First-principles data

Task: estimate the vdW-DF2 result for LiGaO2 (Pna21).
Answer: cell volume per atom 11.5 Å³/atom
Measurements on LiGaO2 (Pna21) find a volume of 10.75 Å³/atom (diffraction).

Task: estimate the HSE06 result for orthorhombic perovskite terbium scandate.
Answer: cell volume per atom 12.3 Å³/atom
Measurements on it find a volume of 12.39 Å³/atom (diffraction).

Task: estimate the r2SCANh result for Ba2BiInSe5 (Cmc21, #36).
Answer: cell volume per atom 31.0 Å³/atom
When it is measured, the volume is 30.29 Å³/atom (293 K, diffraction).

Q: What does r2SCAN+D4 give for spinel-type potassium tetracyanomercurate?
A: The cell volume per atom is 23.7 Å³/atom.
In experiments on it, the volume is 23.61 Å³/atom (diffraction).

Q: What does MACE-MPA-0 (a learned potential that was trained on PBE), at its own relaxed structure and not DFT's give for B2 PdAl (Pm-3m)?
A: The cell volume per atom is 14.3 Å³/atom.

Q: What does PBEsol give for Au2HfAl (Fm-3m, #225)?
A: The cell volume per atom is 17.5 Å³/atom.

Task: estimate the BEEF-vdW result for alpha-diplatinum silicide.
Answer: cell volume per atom 16.0 Å³/atom
In experiments on it, the volume is 15.49 Å³/atom (diffraction).

Q: What does vdW-DF2 give for Tl2Cd2(SO4)3 (thallium cadmium sulfate) (P213, #198)?
A: The cell volume per atom is 15.9 Å³/atom.
In the lab, it shows a volume of 14.89 Å³/atom (295 K, diffraction).

Task: estimate the vdW-DF-cx result for Cu2MgSiS4 (Pmn21, #31).
Answer: cell volume per atom 18.6 Å³/atom
Measurements on it find a volume of 18.83 Å³/atom (293 K, diffraction).

Task: estimate the SCAN result for A15 Cr3Ir.
Answer: cell volume per atom 12.7 Å³/atom
When Cr3Ir (Pm-3n) is measured, the volume is 12.71 Å³/atom (diffraction).

Q: What does PET-OMATPES (a learned potential that was trained on r2SCAN), at its own relaxed structure and not DFT's give for aragonite-type lead carbonate?
A: The cell volume per atom is 13.4 Å³/atom.
As measured, it has a volume of 13.50 Å³/atom (diffraction).

Q: What does PBEsol give for C15 YIr2 (Fd-3m, #227)?
A: The cell volume per atom is 17.5 Å³/atom.
In the lab, YIr2 (Fd-3m) shows a volume of 17.58 Å³/atom (diffraction).

Q: What does revPBE give for KAg11V4O16 (Pbca, #61)?
A: The cell volume per atom is 16.2 Å³/atom.

Q: What does r2SCAN give for Cs2ZnGe3S8 (P21/c, #14) (remark: it relaxed far from the starting structure)?
A: The cell volume per atom is 28.8 Å³/atom.
When it is measured, the volume is 27.55 Å³/atom (293 K, diffraction).

Task: estimate the LAK result for wurtzite BeO (P63mc).
Answer: cell volume per atom 6.9 Å³/atom
In the lab, BeO (P63mc) shows a volume of 6.90 Å³/atom (diffraction).

Task: estimate the HSE06 result for NaAsS2 (P21/c, #14).
Answer: cell volume per atom 24.3 Å³/atom
Measurements on it find a volume of 23.00 Å³/atom (diffraction).

Q: What does PBE give for Heusler Ni2MnIn?
A: The cell volume per atom is 13.9 Å³/atom.
Measurements on it find a volume of 14.01 Å³/atom (diffraction).

Q: What does B3LYP give for Tm2CdS4 (Fd-3m)?
A: The cell volume per atom is 25.5 Å³/atom.

Q: What does revPBE+D3 give for half-Heusler ErPdSb?
A: The cell volume per atom is 22.3 Å³/atom.

Task: estimate the vdW-DF2 result for pseudowollastonite-type strontium metasilicate.
Answer: cell volume per atom 15.7 Å³/atom
Experiment gives it a volume of 14.92 Å³/atom (293 K, diffraction).

Q: What does revPBE+D3 give for HgCl2 (Pnma)?
A: The cell volume per atom is 27.5 Å³/atom.
Experiment gives HgCl2 (Pnma) a volume of 27.37 Å³/atom (diffraction).

Q: What does rev-vdW-DF2 give for zinc-blende HgSe (F-43m)?
A: The cell volume per atom is 30.0 Å³/atom.
As measured, it has a volume of 28.07 Å³/atom (diffraction).

Task: estimate the PET-OMat (a learned potential that was trained on PBE), at its own relaxed structure and not DFT's result for cotunnite-type SrH2 (Pnma).
Answer: cell volume per atom 14.9 Å³/atom
When it is measured, the volume is 14.93 Å³/atom (293 K, diffraction).

Task: estimate the BEEF-vdW result for TmIn3 (Pm-3m, #221).
Answer: cell volume per atom 25.1 Å³/atom
Experiment gives TmIn3 (Pm-3m) a volume of 23.72 Å³/atom (diffraction).

Q: What does MACE-MPA-0 (a learned potential that was trained on PBE), at its own relaxed structure and not DFT's give for orthorhombic germanium monosulfide?
A: The cell volume per atom is 22.0 Å³/atom.
As measured, it has a volume of 20.48 Å³/atom (diffraction).

Task: estimate the SCAN result for LaTi2Al20 (Fd-3m, #227).
Answer: cell volume per atom 17.1 Å³/atom
Measurements on LaTi2Al20 (Fd-3m) find a volume of 17.52 Å³/atom (298 K, diffraction).

Q: What does LDA give for Ba4B11O20F (Cmc21, #36)?
A: The cell volume per atom is 11.6 Å³/atom.
Experimentally, it has a volume of 12.04 Å³/atom (296 K, diffraction).

Q: What does r2SCAN give for CsTmZnTe3 (Cmcm, #63)?
A: The cell volume per atom is 36.2 Å³/atom.
Experiment gives it a volume of 34.86 Å³/atom (153 K, diffraction).

Task: estimate the optB88-vdW result for rhombohedral boron carbide.
Answer: cell volume per atom 7.4 Å³/atom

Q: What does rVV10 give for K4Si23 (Pm-3n)?
A: The cell volume per atom is 20.7 Å³/atom.
Measurements on it find a volume of 20.24 Å³/atom (diffraction).

Q: What does LAK give for rock-salt zirconium nitride (Fm-3m, #225)?
A: The cell volume per atom is 12.4 Å³/atom.
In experiments on it, the volume is 11.99 Å³/atom (diffraction).

Q: What does r2SCAN give for CsCl-type cesium bromide?
A: The cell volume per atom is 40.4 Å³/atom.